Computed values

At the MACE-MPA-0 (machine-learned potential) level, a neutral manganese-on-palladium antisite (Mn<sub>Pd</sub>) (next to 2 Mn and 10 Pd) in Pd<sub>8</sub>Mn (I4/mmm) (27-site supercell, μ_Mn at the Mn-rich limit) shows an E<sub>form</sub> of -0.88 eV.

At the PBEsol level, Co<sub>8</sub>RhIr<sub>5</sub> (C2) shows an atomic volume of 12.0 Å³ per atom.

According to r2SCAN, Zr<sub>3</sub>O (P6<sub>3</sub>22) has a unit-cell parameter a of 5.652 angstrom, a lattice parameter c of 5.197 angstrom, a calculated density of 6.691 g/cm³, an average nearest-neighbor distance ⟨d<sub>NN</sub>⟩ of 2.274 angstrom and a mean separation ⟨d⟩ between zirconium and its 2 closest neighbors of 2.274 angstrom. When Zr3O (P6322) is measured, a = 5.617, c = 5.185 Å (powder, doped, neutron diffraction).

At the PBEsol level, a (100)-oriented surface of InCuNi<sub>2</sub> (I4/mmm) (3.8 Å thick layer) shows a workfunction of 4.57 eV.

According to vdW-DF2, a neutral Cl vacancy in Rb2GeClBr3 (Immm) (35-atom cell) (remark: doubtful) has a net spin magnetization integrated over the cell of 0.332 Bohr magnetons and a maximum spin magnetic moment on a single atom of 0.101 Bohr magnetons.

At the r²SCAN-L level, a substitutional arsenic impurity at the phosphorus site (As<sub>P</sub>) in H<sub>3</sub>Sn<sub>2</sub>PCO<sub>3</sub>Cl<sub>2</sub> (P-1) (1 of 4 replaced) (remark: doubtful: it includes the strain energy of another functional's geometry) shows a substitution energy of 3.19 eV.

At the PBEsol level, a neutral hafnium vacancy (V<sub>Hf</sub>) (site 1 of 2) in Hf<sub>4</sub>ScN<sub>5</sub> (R-3m) (30-atom cell, chemical potentials of the pure elements) shows an E<sub>form</sub> of 2.61 eV.

According to PBEsol+D3, the (11-20) surface of Ga2Al2NP3 (P3m1) (5.5 Å film) has a VBM depth below vacuum of 5.45 eV.

At the rMS-RPBEl level, the (100) surface of CaPd2PAs (I4mm) (6.3 Å film) shows an average DOS within approximately ±0.2 eV of the Fermi level of 0.366 states/eV per atom.

At the PET-OMat-S (machine-learned potential) level, NiAl<sub>8</sub>MoTiTa (P3m1) shows an elastic Debye temperature θ<sub>D</sub> of 490.8 K.

At the M11 level, Al substituting for In in Cu2InGaTe4 (I-42m) (1 in 4) shows a calculated largest spacing between adjacent energy levels near the Fermi level of 4.771 eV and a calculated E<sub>gap</sub> (HOMO-LUMO) of 4.771 eV. Measurements on Cu2InGaTe4 (alloy, I-42d) find a band gap of 1.27 eV (film, optical absorption).

At the r2SCAN level, VTiTa<sub>3</sub>C<sub>5</sub> (I4mm) shows a calculated band gap E<sub>g</sub> of 0.00 eV.

According to PBEsol, HfGeSi<sub>2</sub>O<sub>8</sub> (Cmm2) (remark: without LO-TO splitting) has a highest phonon wavenumber at q = 0 (without LO–TO splitting) of 882 1/cm.

According to HISS, a (101)-oriented surface of Ti<sub>2</sub>La<sub>3</sub>N<sub>6</sub> (I4/mmm) (3.9 Å thick layer) has an average DOS within approximately ±0.2 eV of the Fermi level of 0.329 states/eV per atom.

At the r2SCAN level, a neutral tantalum-on-iridium antisite (Ta<sub>Ir</sub>) in IrNbTa<sub>2</sub> (P4<sub>2</sub>/mmc) (simulation box of 32 atoms) shows an average DOS within approximately ±0.4 eV of the Fermi level of 0.585 states/eV per atom.

According to HSE06, a substitutional antimony impurity at the silicon site (Sb<sub>Si</sub>) (site 2 of 2) in Ni<sub>2</sub>Pt<sub>4</sub>GeSi<sub>2</sub> (Pm) (1 of 8 replaced) has an average DOS within approximately ±0.4 eV of the Fermi level of 0.148 states/eV per atom.

According to r2SCAN, a neutral barium vacancy (V<sub>Ba</sub>) (12-fold site) in CuBa<sub>2</sub>TeO<sub>6</sub> (C2/m) (simulation box of 40 atoms) has a calculated largest spacing between adjacent energy levels near the Fermi level of 0.830 eV and a calculated E<sub>gap</sub> (HOMO-LUMO) of 0.000 eV.

At the r²SCAN+rVV10 level, Ti2NbNi3Cu3Al3 (Imm2) shows an average DOS within approximately ±0.4 eV of the Fermi level of 0.349 states/eV per atom and an energy of mixing ΔE<sub>mix</sub> (reference states: TiNiCuAl and NbNiCuAl, both in space group F-43m) of -15.67 meV per atom.

According to r2SCAN, AlGa<sub>4</sub>In<sub>2</sub>ScAs<sub>8</sub> (Pm) has an enthalpy of formation of -0.49 eV per atom.

According to PBEsol+SOC, Cu<sub>3</sub>Ag<sub>5</sub>Co<sub>4</sub> (P3m1) has an average DOS within approximately ±0.4 eV of the Fermi level of 0.756 states/eV per atom, a maximum spin magnetic moment on a single atom of 1.752 Bohr magnetons and a maximum absolute site-resolved orbital moment m<sub>orb</sub> of 0.112 Bohr magnetons.

According to r2SCAN, B substituting for Ge in NaGaGeS4 (I-4) (1 in 4) has a net spin magnetization integrated over the cell of 1 Bohr magnetons and a maximum spin magnetic moment on a single atom of 0.118 Bohr magnetons.

At the r²SCAN+rVV10 level, the (11-20) surface of CoNi2InSb (P-6m2) (4.1 Å film) shows an average DOS within approximately ±0.2 eV of the Fermi level of 1.008 states/eV per atom.

At the HSE06 level, a neutral platinum vacancy (V<sub>Pt</sub>) (next to 4 Fe, 6 Ni and 2 Pt) in Ni<sub>3</sub>Pt<sub>3</sub>Fe<sub>2</sub> (F222) (32-atom cell, chemical potentials of the pure elements) (remark: doubtful: it includes the strain energy of another functional's geometry) shows an E<sub>form</sub> of 2.14 eV.

According to WC, BiCuBaTe<sub>3</sub> (P2<sub>1</sub>/m) (remark: doubtful: it includes the strain energy of another functional's geometry) has an enthalpy of formation of -0.68 eV per atom.